Computed values

When trigonal Nb<sub>3</sub>TaC<sub>2</sub>N<sub>2</sub> (P3m1) is calculated with DFT (r2SCAN), the a is 3.001 Å, the c lattice constant is 11.46 Å, the ρ<sub>calc</sub> is 9.505 g/cm3 and the mean nearest-neighbour distance is 2.224 Å.
We ran DFT (r2SCAN) on orthorhombic CuCsSe (Cmcm) (-1.2% uniaxial strain along [100]) and found that its a is 5.470 Å, its lattice parameter b is 15.53 Å, its c lattice constant is 5.161 Å, its ρ<sub>calc</sub> is 4.172 g/cm3, its mean nearest-neighbour distance is 2.734 Å and its shortest Se–neighbor distance in the first coordination shell is 2.268 Å.
When WRuNi2 (I-4m2) is calculated with DFT (r2SCAN), the a is 3.700 Å, the c lattice constant is 7.340 Å, the ρ<sub>calc</sub> is 13.30 g/cm3 and the mean nearest-neighbour distance is 2.606 Å.
When tetragonal AlAgMg<sub>2</sub>S<sub>4</sub> (I-42m) is calculated with DFT (r2SCAN), the a is 5.718 Å, the c lattice constant is 10.75 Å, the ρ<sub>calc</sub> is 2.945 g/cm3, the mean nearest-neighbour distance is 2.345 Å and the mean nearest-neighbour (NN) distance of magnesium for a coordination number of 4 is 2.448 Å.
When monoclinic Ga<sub>2</sub>Ag<sub>2</sub>SSe<sub>3</sub> (C2) is calculated with hybrid DFT (HSE06), the a is 12.35 Å, the lattice parameter b is 6.003 Å, the c lattice constant is 5.923 Å, the ρ<sub>calc</sub> is 5.347 g/cm3, the mean nearest-neighbour distance is 2.412 Å and the interaxial angle β in the conventional cell is 118.0 degrees.
When trigonal Al<sub>2</sub>InPAs<sub>2</sub> (P3m1) (+1% uniaxial strain along [0001]) is calculated with DFT (r2SCAN), the a is 4.052 Å, the c lattice constant is 10.09 Å, the ρ<sub>calc</sub> is 4.048 g/cm3, the mean nearest-neighbour distance is 2.453 Å, the shortest In–neighbor distance in the first coordination shell is 2.569 Å and the maximum first-shell bond length around indium is 2.647 Å.
When orthorhombic Sc<sub>2</sub>S<sub>2</sub>Te (Immm) (+4.5% biaxial strain in the (100) plane) is calculated with DFT (r2SCAN), the a is 3.835 Å, the lattice parameter b is 5.329 Å, the c lattice constant is 13.21 Å, the ρ<sub>calc</sub> is 3.465 g/cm3, the mean nearest-neighbour distance is 2.639 Å and the shortest S–neighbor distance in the first coordination shell is 2.559 Å.
When GdScO3 (Pnma) (-2% uniaxial strain along [001]) is calculated with DFT (PBEsol), the a is 5.749 Å, the lattice parameter b is 7.956 Å, the c lattice constant is 5.337 Å, the ρ<sub>calc</sub> is 6.808 g/cm3, the mean nearest-neighbour distance is 2.107 Å and the shortest Gd–neighbor distance in the first coordination shell is 2.233 Å. As measured, GdScO3 (orthorhombic perovskite, Pnma) has a = 5.745, b = 7.931, c = 5.481 Å (Pnma setting, powder X-ray diffraction, on the paper's own axes). As measured, unstrained GdScO3 (perovskite, Pnma) has a density of 6.638 g/cm³ (from unit-cell volume).
When Mg2HgZn2Te5 (R3m) (at 2 GPa) is calculated with hybrid DFT (HSE06), the a is 4.425 Å, the c lattice constant is 54.43 Å, the ρ<sub>calc</sub> is 5.495 g/cm3, the mean nearest-neighbour distance is 2.692 Å, the shortest Hg–neighbor distance in the first coordination shell is 2.770 Å and the maximum first-shell bond length around mercury is 2.780 Å.
When hexagonal CuCeGe (P6<sub>3</sub>/mmc) (+0.8% biaxial strain in the (0001) plane) is calculated with DFT (PBEsol), the a is 4.234 Å, the c lattice constant is 7.606 Å, the ρ<sub>calc</sub> is 7.772 g/cm3, the mean nearest-neighbour distance is 2.662 Å, the shortest Ce–neighbor distance in the first coordination shell is 3.097 Å and the maximum first-shell bond length around cerium is 3.097 Å. Experimentally, unstrained CuCeGe (P63/mmc) has a = 4.311, c = 7.933 Å (diffraction).
When rhombohedral BiInNa<sub>2</sub>I<sub>6</sub> (R3) is calculated with hybrid DFT (HSE06), the a is 8.126 Å, the c lattice constant is 22.41 Å, the ρ<sub>calc</sub> is 4.396 g/cm3 and the mean nearest-neighbour distance is 3.152 Å.
We ran DFT (r2SCAN) on orthorhombic BaSrIn2N2 (Imma, #74) and found that its a is 5.618 Å, its lattice parameter b is 5.701 Å, its c lattice constant is 16.81 Å, its ρ<sub>calc</sub> is 5.952 g/cm3 and its mean nearest-neighbour distance is 2.265 Å.
When tetragonal PtCaSiGe<sub>2</sub> (I4mm) (-1.2% biaxial strain in the (110) plane) is calculated with DFT (r2SCAN), the a is 4.385 Å, the c lattice constant is 9.794 Å, the ρ<sub>calc</sub> is 7.208 g/cm3, the mean nearest-neighbour distance is 2.571 Å, the shortest Pt–neighbor distance in the first coordination shell is 2.318 Å and the maximum first-shell bond length around platinum is 2.499 Å.
When rhombohedral Zn<sub>4</sub>CuAu<sub>2</sub> (R-3m) is calculated with DFT (r2SCAN), the a is 4.302 Å, the c lattice constant is 20.65 Å, the ρ<sub>calc</sub> is 10.82 g/cm3 and the mean nearest-neighbour distance is 2.586 Å.
We ran r²SCAN+D3(BJ) on triclinic Sb<sub>2</sub>SnSe<sub>5</sub> (P1) (-0.8% biaxial strain in the (001) plane) and found that its a is 6.492 Å, its lattice parameter b is 6.792 Å, its c lattice constant is 7.027 Å, its ρ<sub>calc</sub> is 4.754 g/cm3, its mean nearest-neighbour distance is 2.559 Å and its shortest Sn–neighbor distance in the first coordination shell is 2.541 Å.
We ran hybrid DFT (HSE06) on stannite InZn<sub>2</sub>CuS<sub>4</sub> (+2.4% uniaxial strain along [110]) and found that its a is 5.554 Å, its c lattice constant is 10.86 Å, its ρ<sub>calc</sub> is 4.339 g/cm3, its mean nearest-neighbour distance is 2.364 Å, its shortest In–neighbor distance in the first coordination shell is 2.470 Å and its maximum first-shell bond length around indium is 2.477 Å.